First-principles data

PtTe2 (space group P-3m1)
functional: optB88-vdW
basal-plane ρλ: 16.25 10⁻¹⁶ Ω m²
out-of-plane (c-axis) ρλ product: 19.07 10⁻¹⁶ Ω m²

InGaS2 (space group R3m)
functional: PET-OMat-S+D3(BJ) (machine-learned potential)
enthalpy of formation: -0.6 eV per atom

CdSnO3 (space group Cm), +2% (100) biaxial strain
functional: PBE
remark: doubtful: the gap is so narrow that the bands may be inverted
hole effective mass (harmonic mean over directions): 0.269 m_e

WC-type NbN
functional: LDA
remark: doubtful: it includes the strain energy of another functional's geometry
enthalpy of formation: -1.6 eV per atom
experiment: NbN (phase not stated): formation enthalpy = -59 kcal/mol (298 K)

GeBi2Te4, sheet, +2% uniaxial strain along a shortest lattice vector, other dimensions held
functional: SCAN
electron effective mass: 0.09 m_e

ordered Sn0.75Ge0.75Si1.5N4 (space group P1), (010) plane strained biaxially by -2.25%, remaining dimensions unchanged
functional: PBEsol
remark: doubtful
hole effective mass (harmonic mean over directions): 1.590 m_e

ordered Na2AuSb0.5As0.5 (space group Amm2)
functional: PET-MAD-S 1.6 (machine-learned potential)
remark: without LO-TO splitting
ω_max(Γ): 211 cm-1

ordered LuTa0.5Nb0.5O4 (space group Immm)
functional: r2SCAN
volume per atom: 13 Å3/atom

NbWMo2S8 (space group Imm2), +1% biaxial strain in the (010) plane
functional: r2SCAN+D3(BJ)
volume per atom: 19 Å3/atom

VPtSe4 (space group P2/m)
functional: PBE+D3(BJ)
enthalpy of formation: -0.4 eV per atom

BaSnTi2O7 (space group Imma)
functional: LDA
hole effective mass (harmonic mean over directions): 0.649 m_e

RbSn2P3O12 (space group R-3), +0.8% uniaxial strain along [0001]
functional: PET-MAD-S 1.6 (machine-learned potential)
volume per atom: 13 Å3/atom
experiment: unstrained RbSn2P3O12 (R-3): volume = 13.39 Å³/atom (293 K, diffraction)

ordered Sc0.5Al0.5N (space group P4/mmm), ε_[100] = -2%, uniaxial
functional: PBEsol
remark: without LO-TO splitting
ω_max(Γ): 626 cm-1

CuAlSSe (space group R3m)
functional: PBEsol+D3(BJ)
lowest zone-center optical phonon frequency (negative if imaginary): 44.54 cm-1

Ag3Cu3Bi2 (space group Pmm2), +1.5% (001) biaxial strain
functional: PBE
theoretical E_g: 0.0 eV

cristobalite-type AlPO4 (space group I-4)
functional: BLYP
Debye temperature from elastic wave velocities: 445.9 K
experiment: AlPO4 (α-quartz type, P3121): Debye temperature = 492.5 K (298 K, from elastic constants, ultrasonic pulse)

Cu2Sb-type MnAlGe, ε_[001] = -1%, uniaxial
functional: PET-OMat-S (machine-learned potential)
volume per atom: 15 Å3/atom
experiment: unstrained MnAlGe (P4/nmm): volume = 15.15 Å³/atom (diffraction)

ordered Ta0.5Nb0.5N (space group C2/m)
functional: PBE
cell parameter a: 10.37 Å
b-axis length: 3.119 Å
unit cell dimension c: 5.453 Å
mass density: 11.51 g/cc
average nearest-neighbor distance: 2.152 Å
lattice angle β of the conventional cell: 98.91 °

Pb2SiC (space group P-6m2)
functional: LDA
N(E) within ~0.2 eV of E_F: 0.778 states/eV per atom
avg. Fermi velocity v_F: 3.923 10⁵ m/s

TaTiV2O8 (space group Cm), -3% (001) biaxial strain
functional: PBEsol
longest O bond length in the first coordination shell: 2.323 Å
strain component in the direction normal to (001): 2.791 %

SrCaZr2O6 (space group P4/mmm)
functional: PBE
electron effective mass: 0.52 m_e

cubic BN
functional: PET-MAD-S 1.6 (machine-learned potential)
remark: doubtful: it includes the strain energy of another functional's geometry
energy per atom referenced to the P-6m2 structure: 47.30 meV per atom

SrGaNO2 (space group P4/mmm)
functional: PET-OMat-S (machine-learned potential)
remark: without LO-TO splitting
ω_max(Γ): 679 cm-1

FeCo3PtNi3 (space group P-4m2)
functional: BLYP
enthalpy of formation: 0.0 eV per atom

MgGeO3 (space group R32), -1.2% (0001) biaxial strain
functional: SevenNet-l3i5 (machine-learned potential)
strain energy: 3.467 meV per atom
average of the two in-plane principal stresses (tension taken as positive): -4.689 GPa

PdCo2RuGe2 (space group P-6m2), P = 10 GPa
functional: PBE
cell parameter a: 4.170 Å
unit cell dimension c: 5.103 Å
mass density: 10.17 g/cc
average nearest-neighbor distance: 2.442 Å
shortest center-to-vertex distance in the Co coordination polyhedron: 2.510 Å
longest Co bond length in the first coordination shell: 2.734 Å

MnAs2O6 (space group P-31m)
functional: LDA
remark: doubtful: it includes the strain energy of another functional's geometry
enthalpy of formation: -1.5 eV per atom

CaNi2O4 (space group Cmcm)
functional: PBE
enthalpy of formation: -1.4 eV per atom

ordered KTa0.5Nb0.5O3 (space group P4/mmm)
functional: PET-OMAD-S (machine-learned potential)
volume per atom: 13 Å3/atom

Sr2HfSnO6 (space group I4/m)
functional: revTPSS
theoretical direct band gap: 4.365 eV

SnSi3O8 (space group P2/m), +0.75% uniaxial strain along [001]
functional: PET-OMAD-S (machine-learned potential)
strain energy: 0.425 meV per atom
uniaxial stress (tension positive): 1.984 GPa

Sr2TiMnO6 (space group P4/mmm), +4.5% shear strain between [110] and [001]
functional: LDA
remark: not the ground state
average nearest-neighbor distance: 2.029 Å
shortest center-to-vertex distance in the O coordination polyhedron: 1.845 Å
longest O bond length in the first coordination shell: 1.940 Å